DFT results

We ran DFT (LDA) on hexagonal TiMoS4 in P-6m2, #187 (fixed ZrMoS4 cell) (remark: doubtful) and found that its electronic density of states near the Fermi level (within about 0.2 eV) is 0.264 states/eV per atom.
When cubic perovskite CsCaF3 (sheared by +1.12% between the [110] and [001] axes) is calculated with DFT (PBE), the calculated VBM–CBM gap is 7.27 eV.
We ran HSE06@PBE on cubic K2PtI6 and found that its calculated minimum direct band gap is 1.145 eV. Experimentally, K2PtI6 (P4/mnc) has a band gap of 1.36 eV (powder).
We ran DFT (LDA) on hexagonal Ag3Cu2In in P-6m2, #187 (+3% biaxial strain parallel to (0001)) and found that its electronic density of states near the Fermi level (within about 0.2 eV) is 0.292 states/eV per atom.